DFT results

Task: estimate the CHGNet 0.3.0 (machine-learned potential) result for Ru11Mo (Pmm2).
Answer: mean atomic volume 14 Å3/atom

Q: What does PBEsol give for alpha-WP2 (under uniaxial strain of +1.5% in the [010] direction)?
A: The mean atomic volume is 15 Å3/atom.
When unstrained WP2 (C2/m) is measured, the volume is 14.60 Å³/atom (diffraction).

Task: estimate the PBEsol result for In2GaAlO6 (R3).
Answer: mean atomic volume 11 Å3/atom

Q: What does PBE give for Sc3P2 (P4/m) ((001) plane strained biaxially by -1%)?
A: The mean atomic volume is 19 Å3/atom.